DFT results

Compound  Space group  Case  Functional  Remark  Result  experimental value
Ca2N2S  C2/c  -  DFT (LDA)  -  density of states within about 0.2 eV of the Fermi level 0.504 states/eV per atom  -
Na3Ca3P2Sb  P-62m  -  PET-OMat-S (machine-learned potential)  -  lowest optical phonon at the zone centre (negative if imaginary) 93.93 cm⁻¹  -
Mn2FeGa  F-43m  -  DFT (LDA)  doubtful  net moment 0.29 μB/atom  Mn2FeGa (tetragonal Heusler (D0_22-type), I4/mmm): saturation moment per atom = 0.1775 μB (5 K, magnetometry)
Ba2FeH6  Fm-3m  -  PET-OMat-S (machine-learned potential)  -  lowest optical phonon at the zone centre (negative if imaginary) 99.16 cm⁻¹  -
TiCr5  C2/m  -1.6% biaxial strain in the (010) plane  MACE-MPA-0 (machine-learned potential)  -  energy relative to the unstrained cell 5.540 meV/atom; mean in-plane stress, positive in tension -4.541 GPa  -
HfTa2O7  Pa-3  -  DFT-PBEsol  -  volume 19.5 Å³/atom  -
Al3PAsSb  C2221  -  DFT (r2SCAN)  without LO-TO splitting  top optical phonon 419 cm-1  -
WCoPt  Imm2  ε_[010] = -1%, uniaxial  DFT (r2SCAN)  -  lowest optical phonon at the zone centre (negative if imaginary) 121.3 cm⁻¹  -
CdHgZn2Te4  R3m  -  DFT-PBEsol  without LO-TO splitting  top optical phonon 184 cm-1  -
Ag2TiCl6  R-3  at the lattice parameters of Ag2ZrCl6  DFT (r2SCAN)  -  mean distance to the nearest neighbour 2.422 Å; mean distance from the Ti site to its 6 nearest neighbours 2.365 Å  -
V5Pd  Cmmm  under 3 GPa  DFT-PBEsol  -  density of states within about 0.2 eV of the Fermi level 0.881 states/eV per atom  -
HfTaS3Se  P3m1  -  r²SCAN+rVV10  without LO-TO splitting  top optical phonon 354 cm-1  -
PtNO2F6  Cmmm  under 1.5 GPa  DFT-PBEsol  -  net moment 0.10 μB/atom  -
W4TiC5  Amm2  -  DFT-PBEsol  -  lowest optical phonon at the zone centre (negative if imaginary) 145.5 cm⁻¹; electron-phonon coupling constant λ 0.706; electrons' mean free path at 300 K 3.032 nm  -
TaNbAs4  Cm  -3% uniaxial strain along [001]  WC  -  volume 17.5 Å³/atom  -
MoWO4Cl4  Pm  -  DFT (LDA)  -  calculated band gap 2.00 eV  -